H6 La2 Mn1 [Fm$\bar{3}$m] was studied in r2SCAN, where its V/N equals 11.1 Å³/atom. Within r2SCAN+U, Fe2 Li2 O10 Si3 [P1] is found to have a V/N of 12.4 Å³/atom. Within r2SCAN, H6 Mg1 Ni3 [R3] is found to have a V/N of 6.8 Å³/atom. La2TiN3 [Cmcm] was studied in r2SCAN, where its V/N equals 15.3 Å³/atom. Cu2 S3 Si1 [Cmc2$_{1}$] was studied in r2SCAN, where its V/N equals 17.4 Å³/atom. Within r2SCAN, Zr2Co2Zn [Immm] is found to have a V/N of 15.8 Å³/atom. Within r2SCAN, Ti3ZnO [Cmcm] is found to have a V/N of 13.4 Å³/atom. Mo3 Rb1 S3 [P6$_{3}$/m] was studied in r2SCAN, where its V/N equals 22.7 Å³/atom. Ge2 Pt4 Sr1 [P4$_{2}$/mnm] was studied in r2SCAN, where its V/N equals 17.8 Å³/atom. Mg1 O1 Zr3 [Cmcm] was studied in r2SCAN, where its V/N equals 18.5 Å³/atom. Ti10CrSb5 [I422] was studied in r2SCAN, where its V/N equals 18.2 Å³/atom. Within r2SCAN, Cu5 K2 Te5 [Cmcm] is found to have a V/N of 25.9 Å³/atom. Within r2SCAN, Ga1 Hf3 N2 [P6$_{3}$/mmc] is found to have a V/N of 14.2 Å³/atom. Ga4 O7 Sr1 [C2/c] was studied in r2SCAN, where its V/N equals 14.2 Å³/atom. Experiment gives it a volume of 14.11 Å³/atom (diffraction). V2GaC [P63/mmc] was studied in r2SCAN, where its V/N equals 11.8 Å³/atom. Within r2SCAN+rVV10, Ba1 In1 Sb1 [P3m1] is found to have a V/N of 35.8 Å³/atom.